DFT results

spinel ZnCo₂O₄; DFT-HSE06; theoretical least direct gap 4.05 eV; vs measured: ZnCo2O4 (Fd-3m): optical gap = 2.26 eV (film, optical transmission)
Ag₂CdSiSe₃S in P1, No. 1; DFT-HSE06; theoretical least direct gap 2.04 eV; theoretical band gap with spin-orbit coupling 1.87 eV
MgZnS₂ in I4̄2d, No. 122; DFT-HSE06; theoretical least direct gap 3.88 eV; density 2.99 g/cm³; energy above competing phases 19 meV/atom
Ca₂Ti₃O₈ in C2/m, No. 12; DFT-HSE06; theoretical least direct gap 4.69 eV; density 3.67 g/cm³; energy above competing phases -5 meV/atom